Simulation summary

Calculations on the (110) surface of ZrTiSi4 [F222] (4.3 Å film) with DFT-PBEsol yield a density of states within about 0.2 eV of the Fermi energy of 0.445 states/eV per atom. Calculations on Ta2Se4S [Cm] with vdW-DF-cx yield a density of states within about 0.4 eV of the Fermi energy of 0.351 states/eV per atom. With DFT-PBEsol, we obtain for Pb8SeS3Te4 [I4/mmm] an average volume per atom of 30.1 Å^3/atom. Calculations on an Ag-for-Pb substitution in SrPbTi2O6 [I4mm] (1 in 4) with AM05 (remark: doubtful) yield a net spin magnetic moment per cell of 0.417 Bohr magnetons and a maximum local spin moment of 0.062 Bohr magnetons. With DFT-r2SCAN, we obtain for the (110) facet of NaH (sodium hydride) [Fm-3m] (10.2 Å film) a surface energy of 0.53 J/m2. With DFT-r2SCAN, we obtain for Na2O6IBr [P21] (remark: doubtful: it includes the strain energy of another functional's geometry) a mixing energy relative to NaO3Br and NaO3I in the P213 structure of 4.358 meV atom⁻¹. Calculations on PbSn3O8 [Cmmm] with DFT-PBEsol yield a compression modulus of 177 GPa. In experiments on bulk LiO (P63/mmc), the optical gap is 3.0 eV (powder, 295 K, UV/Vis diffuse reflectance). Calculations on hexagonal lithium peroxide(11-20) surface [P6_3/mmc] (7.9 Å film) with HSE06@PBE yield a calculated E_g (direct) of 4.039 eV. With PBE+D3(BJ), we obtain for a two-dimensional (2D) nanosheet of MoReS4 [C2/m] (2 layers) a density of states within about 0.2 eV of the Fermi energy of 0.463 states/eV per atom. With DFT-PBEsol, we obtain for Ge2Se3S [P1] a CBM effective mass of 1.20 mₑ. With optB88-vdW, we obtain for an Ag-for-Pd substitution in ThPd4Al8 [C2/m] (1 in 8) a density of states within about 0.4 eV of the Fermi energy of 0.333 states/eV per atom. With DFT-PBE, we obtain for NaAuO2 (sodium aurate) [C2/m] an a of 6.815 Å, a b-axis length of 3.076 Å, a unit-cell edge length c of 6.255 Å, a density ρ of 7.314 g/cm3, an average nearest-neighbor distance of 2.150 Å and a lattice parameter β (conventional cell) of 119.3 deg. Calculations on a neutral Y-on-Au antisite defect in YAuO2 [P6_3/mmc] (under -1.5% of biaxial strain in the (0001) plane, 32-atom cell, from the pure elements) with RPBE (remark: doubtful: it includes the strain energy of another functional's geometry) yield a formation enthalpy of -2.24 eV. Calculations on an As-for-S substitution in a sheet of GaS (gallium(II) sulfide) (under +1.2% of biaxial strain in its plane, 25% As) with DFT (LDA) (remark: doubtful) yield a work function φ of 5.47 eV. With DFT-r2SCAN, we obtain for D023-ZrGa3 [I4/mmm] a density of states within about 0.2 eV of the Fermi energy of 0.235 states/eV per atom. Calculations on Be2Zn4S3Se3 [Cm] with DFT-PBEsol yield a CBM effective mass of 0.18 mₑ. With DFT-PBEsol, we obtain for the (100) facet of GaNbO4 (gallium niobate) [C2/m] (11.9 Å film) an electron affinity of 4.42 eV. With DFT-r2SCAN, we obtain for a neutral vacancy on the F sublattice (10-fold site) in SrCa2F6 [I4/mmm] (36-atom cell) a net spin magnetic moment per cell of 1 Bohr magnetons and a maximum local spin moment of 0.027 Bohr magnetons. Calculations on SnHf2SiO8 [Pmmm] with SevenNet-l3i5 (machine-learned potential) yield an E_f of -2.68 eV/atom. Calculations on the (001) surface of ZrOS [P213] (11.4 Å film) with revPBE yield an electron affinity of 2.62 eV. Calculations on PdPtTe2(11-20) surface [P-3m1] (6.3 Å film) with DFT-PBE (remark: doubtful: it includes the strain energy of another functional's geometry) yield a surface energy of 0.52 J/m2. Calculations on HfZrTi2O8 [Pm] with DFT-PBE (remark: doubtful: it includes the strain energy of another functional's geometry) yield an E_f of -3.16 eV/atom. In experiments on bulk InN (zincblende, F-43m), the band gap is 0.61 eV (direct). Calculations on cubic indium(III) nitride(110) surface (14.1 Å film) with DFT-HSE06 yield a calculated E_g (direct) of 0.956 eV. With DFT-r2SCAN, we obtain for ordered Sn0.5Ge0.25Si0.25(110) surface [C2/m] (12.2 Å film, hydrogen-capped) an electron affinity of 3.83 eV. With DFT-PBEsol, we obtain for a neutral Ta vacancy in a sheet of TaS2 (36-atom cell) a density of states within about 0.4 eV of the Fermi energy of 0.367 states/eV per atom. Calculations on a neutral N vacancy (next to 5 Ta) in Ta5NbC3N3 [Imm2] (36-atom cell) with TPSS yield a density of states within about 0.4 eV of the Fermi energy of 0.326 states/eV per atom. With RPBE+D3, we obtain for AgAl3 [P4/mmm] (under -1% of biaxial strain in the (001) plane) a density of states within about 0.4 eV of the Fermi energy of 0.345 states/eV per atom. With PET-MAD-S 1.6 (machine-learned potential), we obtain for ordered CdTe0.25S0.75 [P-43m] an average volume per atom of 27.6 Å^3/atom. Experiment gives undoped ZrO2 (phase not stated) a band gap of 5.7 eV (approximate). With optB88-vdW, we obtain for a neutral vacancy on the O sublattice (3-fold site) in polar orthorhombic zirconium dioxide (24-atom cell) a calculated widest DOS gap near the Fermi level E_F of 2.664 eV and a calculated E_gap (HOMO-LUMO) of 0.915 eV. With DFT-r2SCAN, we obtain for a neutral vacancy on the P sublattice in InP (indium(III) phosphide) (32-atom cell) (remark: doubtful) a net spin magnetic moment per cell of 0.333 Bohr magnetons and a maximum local spin moment of 0.015 Bohr magnetons. With DFT-PBEsol, we obtain for the (001) surface of ZrGe [Fm-3m] (21.6 Å film) a work function φ of 4.34 eV. Calculations on zinc blende aluminium phosphide(110) surface [F-43m] (7.8 Å film) with DFT-PBE yield an electron affinity of 4.32 eV.